In₄PAs₂Sb (Pmm2, #25); PBEsol; V/N 28.9 Å^3/atom
MoP (P6̄m2, #187), (112̄0) plane strained biaxially by +3%; LDA; V/N 14.5 Å^3/atom [measured: unstrained MoP (P-6m2): volume 14.35 Å³/atom (diffraction)]